First-principles data

rev-vdW-DF2 run on FeB-type LaSi finished: average volume per atom = 25 Å³/atom; vs experiment: volume 25.16 Å³/atom (diffraction)
AM05 run on rhombohedral BiAgP2Se6 (space group #148) (remark: it relaxed far from the starting structure) finished: average volume per atom = 42 Å³/atom; vs experiment: volume 25.30 Å³/atom (293 K, diffraction)
r2SCAN0 run on 1T-VSe2 (space group #164) finished: average volume per atom = 22 Å³/atom
PBEsol run on B2 NiAl (space group Pm-3m) finished: average volume per atom = 12 Å³/atom; vs experiment: volume 11.96 Å³/atom (diffraction)